MnFe2GeO6 (R3, no. 146) by r2SCAN+U -> magnetization M 0.50 μB/atom
FeTi4Ge2TaO16 (C2/m, no. 12) by r2SCAN+U (remark: without LO-TO splitting) -> highest-frequency Γ mode without LO–TO splitting 846 cm⁻¹
SrHfV2O8 (P-1) by r2SCAN meta-GGA -> formation enthalpy -3.04 eV atom⁻¹
CrFe3Si4 (chromium iron silicide) (R3, no. 146) by r2SCAN meta-GGA (remark: the magnetic order is undecided) -> largest site-resolved magnetic moment 1.87 μB, saturation magnetisation μ_0M_s 0.00 T, magnitude of the spin polarization at the Fermi level 0.00 %, FM stabilisation energy against the most favourable competing order -2 meV per magnetic atom
GaGeAs (P3m1) by r2SCAN+rVV10 -> bulk modulus B0 74 GPa
NaErO2 (C2/c) by r2SCAN meta-GGA -> bulk modulus B0 109 GPa
Cu8ZnCoTa6O24 (R3, no. 146), temperature: 300 by Boltzmann equation in r2SCAN+U -> mean phonon Γ/ω (r2SCAN+U, 300 K) 2.8 %, coherence fraction κC/κL at room temperature (r2SCAN+U, BTE) 27.11 %
BaTaVO6 (barium tantalum vanadium oxide) (Pmc2_1, no. 26) by HSE06 hybrid DFT -> calculated band-gap energy 2.72 eV
Li7I8 (lithium iodide) (C2/m, no. 12) by r2SCAN, of the electrons alone, at long wavelengths -> Δn 0.190, refractive index n 2.001
AlSiC2 (P-4m2, no. 115) by r2SCAN meta-GGA -> magnetization M 0.00 μB/atom
CaTiO3 (calcium titanium oxide) (R-3, no. 148) by r2SCAN+U -> G 67 GPa, tensile modulus 174 GPa; vs experimental value: CaTiO3 (Pnma): shear modulus 106 GPa (ultrasonic interferometry)
CaMn4O5 (C2/m) by r2SCAN+U -> magnetization M 0.00 μB/atom
GaN (P42/mnm), (100) surface by r2SCAN meta-GGA -> surface formation energy 1.28 J m-2
ZnTe (zinc telluride), temperature: 300, grain: 50 by r2SCAN+rVV10 -> lattice thermal conductivity along the c axis at room temperature (BTE, r2SCAN) 20.49 W/(m K), phonon thermal conductivity at 50 nm grain size normalized to the bulk value (r2SCAN with dispersion, 300 K) 25 %; vs experimental value: thermal conductivity 18 W/(m K) (300 K)
Li3InP2 (I-42d), (112) surface by r2SCAN meta-GGA (remark: may be polar) -> surface formation energy 0.62 J m-2
BaCa2O3 (P-3m1) by Boltzmann equation in r2SCAN -> relative coherence contribution to the lattice thermal conductivity at room temperature (BTE, r2SCAN) 7.40 %, max/min LTC anisotropy at room temperature (DFT-r2SCAN + BTE) 1.32, lattice contribution to the thermal conductivity along the least conducting axis at room temperature, calculated by solving the BTE with the r²SCAN functional 3.28 W/(m K), mean fractional phonon linewidth at room temperature from r²SCAN Boltzmann transport calculations 3.46 %, average lattice thermal conductivity at room temperature (r2SCAN) 4 W/(m K)
CuO (copper oxide) (I4_1/acd, no. 142) by r2SCAN+U -> largest site-resolved magnetic moment 0.64 μB, saturation magnetisation μ_0M_s 0.00 T, FM stabilisation energy against the most favourable competing order -73 meV per magnetic atom; vs experimental value: CuO (C2/c): ordered moment 0.65 μB (for Cu)
Ag2PtO3 (Cm) by HSE06 hybrid DFT -> calculated Eg^dir 2.12 eV
intermetallic FeNi2 (Cmmm, no. 65), (100) slab by r2SCAN meta-GGA -> surface formation energy 2.46 J m-2
GaAlO3 (gallium aluminum oxide) (R3c, no. 161), temperature: 300 by Boltzmann equation in the hybrid HSE06 -> average lattice thermal conductivity at room temperature from the Boltzmann transport equation (HSE06) 16.66 W/(m K), smallest principal value of the lattice thermal conductivity tensor at room temperature (HSE06) 15.6 W/(m K), anisotropy factor κ_lat(max)/κ_lat(min) at room temperature from the BTE with the HSE06 hybrid functional 1.20, phonon ⟨Γ/ω⟩ at room temperature (HSE06, BTE) 1.31 %, coherence fraction κC/κL at room temperature (HSE06, BTE) 2.70 %
Sm8Bi3O9 (samarium bismuth oxide) (I-4m2, no. 119) by r2SCAN meta-GGA -> minimum plasma energy over polarizations 0.01 eV, intermediate-to-maximum principal plasma frequency ratio 1, solar-weighted absorptance of a planar surface 53 %, visible light transmittance of a film 10 nm thick 94 %, plasmonic quality factor −ε1/ε2 at 633 nm 0.00, optical reflectivity at a wavelength of 633 nm 49 %
BiO2F (P4/mmm, no. 123) by r2SCAN, from the Fermi surface -> direction-averaged plasma frequency 3.27 eV
RbInSn3Ge2 (rubidium indium tin germanide) (Cmc2_1, no. 36), temperature: 300, bands: hse06, doping: 19 by Boltzmann transport at a constant relaxation time (r2SCAN's bands fitted to HSE06's, with spin-orbit coupling) -> CRTA Seebeck coefficient α at nh = 10¹⁹ cm⁻³ and T = 300 K 200 μV/K, conductivity effective mass m*c for 10¹⁹ cm⁻³ p-type doping at room temperature 0.18 m_0, Nv*K* (p-type, 10¹⁹ cm⁻³, 300 K) 3.9, p-type power factor maximised over carrier concentration at room temperature for a 10 fs scattering time 6.6 μW/(cm K²), p-type PF_max (best axis, 300 K, τ = 10 fs) 16.8 μW/(cm K²), best-to-worst-axis S²σ ratio at room temperature, at the hole concentration that maximizes the best-axis S²σ 82.0
CsAsP2O7 (C2, no. 5) by HSE06, on the structure from r2SCAN, of the electrons alone, at long wavelengths -> optical birefringence from the HSE06 hybrid functional 0.131, n (HSE06) 1.581
Cs2ZnTe2 (cesium zinc telluride) (Ibam, no. 72) by r2SCAN+rVV10 -> formation enthalpy -1.08 eV atom⁻¹
HfSnO4 (hafnium tin oxide) (Pmmm, no. 47) by DD-r2SCANH with spin-orbit coupling -> calculated band-gap energy 4.87 eV
Ag2HgGeS4 (I-42m, no. 121) by r2SCAN meta-GGA -> bulk modulus B0 61 GPa
Li10Au3Zn4GaAl2As10 (C2, no. 5), (13-1) slab by r2SCAN meta-GGA -> surface formation energy 0.54 J m-2
Y3Al3Cr2O12 (yttrium aluminum chromium oxide) (Ia-3d, no. 230) by r2SCAN+U -> volume per atom 11.2 A^3/atom
TiTaB2 (titanium tantalum boride) (P2_1/m, no. 11), (110) slab by r2SCAN meta-GGA -> work function φ 3.98 eV
rhombohedral Bi2Te3, temperature: 300, bands: hse06, carriers: electrons, doping: 19 by strained cells' levels (r2SCAN, without spin-orbit coupling) -> electron deformation potential 4.1 eV
Pb4Zr3TiO12 (lead zirconium titanium oxide) (Pm, no. 6) by HSEsol -> magnetization M 0.00 μB/atom